{"compound": "hexagonal V64GeSi31C32", "space_group": "P-6m2", "method": "DFT-r2SCAN", "volume [Å³/atom]": 11.2}
{"compound": "La4N3", "space_group": "C2/m", "method": "r2SCAN+rVV10", "volume [Å³/atom]": 21.2}
{"compound": "orthorhombic arsenic monosulfide", "space_group": "Pbcn", "method": "r2SCAN+D4", "volume [Å³/atom]": 22.5, "lab value": "AsS (P21/c): volume 24.96 Å³/atom (293 K, diffraction)"}
{"compound": "rhombohedral Zn7Ni8FeO16", "space_group": "R-3m", "method": "r2SCAN+U", "volume [Å³/atom]": 9.5}
{"compound": "orthorhombic ScInTe3", "space_group": "Cmc21", "method": "rev-vdW-DF2", "volume [Å³/atom]": 32.8}
{"compound": "ε-indium sulfide", "method": "r2SCAN+rVV10", "volume [Å³/atom]": 22.1, "lab value": "volume 21.83 Å³/atom (diffraction)"}
{"compound": "monoclinic Sr23PbNb4O32", "space_group": "Cm", "method": "DFT-r2SCAN", "volume [Å³/atom]": 17.4}
{"compound": "triclinic CuP10", "space_group": "P-1", "method": "r2SCAN+rVV10", "volume [Å³/atom]": 20.2}
{"compound": "MgZrF6", "space_group": "Fm-3m", "method": "r2SCAN0", "volume [Å³/atom]": 15.6}
{"compound": "cubic Hg3BeTe4", "space_group": "P-43m", "method": "DFT-r2SCAN", "volume [Å³/atom]": 31.8}
{"compound": "cubic Tl3VSe4", "space_group": "I-43m", "method": "r2SCAN+rVV10", "volume [Å³/atom]": 28.9}
{"compound": "Fe3Co4Al", "space_group": "Im-3m", "method": "DFT-r2SCAN", "volume [Å³/atom]": 11.4}
{"compound": "rhombohedral La7CeAg8O16", "space_group": "R-3m", "method": "B3LYP", "volume [Å³/atom]": 20.0}
{"compound": "3R-niobium disulfide", "system": "NSP calculation", "method": "r2SCAN+D4", "volume [Å³/atom]": 19.8}
{"compound": "Ra2V3O9", "space_group": "Cc", "method": "r2SCAN+U", "volume [Å³/atom]": 15.1}
{"compound": "In8As7N", "space_group": "F-43m", "method": "DFT-r2SCAN", "volume [Å³/atom]": 26.6}
{"compound": "tetragonal nickel orthotitanate", "space_group": "P4122", "method": "DFT-r2SCAN", "volume [Å³/atom]": 10.4}
{"compound": "cubic YSc3O6", "space_group": "Ia-3", "method": "HSEsol", "volume [Å³/atom]": 12.3}
{"compound": "B1 calcium sulfide", "method": "DFT-HSE06", "volume [Å³/atom]": 23.1, "lab value": "volume 23.03 Å³/atom (diffraction)"}
{"compound": "monoclinic LuGa11Si36C36N12", "space_group": "Cm", "method": "DFT-r2SCAN", "volume [Å³/atom]": 10.6}
{"compound": "cubic Sc3ZrBN3", "space_group": "Pm-3m", "method": "DFT-r2SCAN", "volume [Å³/atom]": 12.2}
{"compound": "cubic TiV2O4", "space_group": "Fd-3m", "method": "r2SCAN+U", "volume [Å³/atom]": 11.1}
{"compound": "rhombohedral Ca3MgPt8", "space_group": "R-3m", "method": "DFT-r2SCAN", "volume [Å³/atom]": 18.5}
{"compound": "hexagonal ScCoSi", "space_group": "P-62m", "method": "DFT-PBEsol", "volume [Å³/atom]": 14.1}